Simulation summary

CuAg2TeS3I in Cm; DFT (PBEsol); mean electron mass 0.24 electron masses
RhSb3 in Im-3; DFT (PBEsol); bulk modulus 100 GPa [observed: bulk modulus 95 GPa (skutterudite, powder, 298 K, Birch fit below 10 GPa, B0' fixed at 6, high-pressure XRD)]
Cu2Sb-type MnAlGe in P4/nmm, #129, -1% uniaxial strain along [001]; DFT (PBE); net moment 0.61 μB per atom [observed: unstrained MnAlGe (Cu2Sb type, P4/nmm): saturation moment per atom 0.567 μB]
trigonal ordered CdSe0.75Te0.25 in P3m1, #156, +3% uniaxial strain along [0001], other dimensions held; DFT (r2SCAN); computed band gap 0.41 eV
Cu2SnS3 in Cc; DFT (LDA); volume 19.0 Å³ per atom [observed: volume 20.11 Å³/atom (diffraction)]
trigonal InB5N6 in P3m1, #156; DFT (LDA); density of states within about 0.4 eV of the Fermi level 0.146 states/eV per atom
NaLaTi2O6 in I-42m; optB88-vdW (remark: doubtful); mean electron mass 0.72 electron masses
zincblende BeS in F-43m, #216, -1.5% uniaxial strain along [001]; DFT (LDA); energy relative to the unstrained cell 1.343 meV/atom; uniaxial stress, positive in tension -1.883 GPa